cubic Rb3TeH in Pm-3m, #221 by r2SCAN meta-GGA => mean atomic volume 35.3 Å³/atom
cubic Cu4RhMo in F-43m, #216 by HSE06 hybrid DFT => mean atomic volume 12.4 Å³/atom
tetragonal Cu2MgGeTe4 in I-42m, #121 by r2SCAN meta-GGA => mean atomic volume 28.4 Å³/atom
rhombohedral In5P2AsSb2 in R3m, #160 by r²SCAN+SOC => mean atomic volume 29.9 Å³/atom
rhombohedral Al3Lu4N7 in R3m, #160 by HSE06 hybrid DFT => mean atomic volume 11.2 Å³/atom
orthorhombic SnCa2O4 in Pbam, #55, under 3 GPa pressure by r2SCAN meta-GGA => mean atomic volume 12.7 Å³/atom; vs experiment: SnCa2O4 (Pbam) at ambient pressure: volume 13.02 Å³/atom (diffraction)
Mg2NiO3 in P-3m1 by HSE06 hybrid DFT => mean atomic volume 9.2 Å³/atom
hexagonal AcNaSbH in P-6m2, #187, uniaxial [0001] strain of -1% by r2SCAN meta-GGA => mean atomic volume 23.6 Å³/atom
tetragonal MnCrTa2 in P4/mmm, #123 by HSE06 hybrid DFT => mean atomic volume 14.3 Å³/atom
cubic MoWTiTa in F-43m, #216 by PET-OMAD-S (machine-learned potential) => mean atomic volume 16.0 Å³/atom
Na2AcYSe4 in P2/m by optB86b-vdW => mean atomic volume 27.7 Å³/atom
hexagonal Ni2SrGe in P63/mmc, #194 by r2SCAN meta-GGA => mean atomic volume 19.0 Å³/atom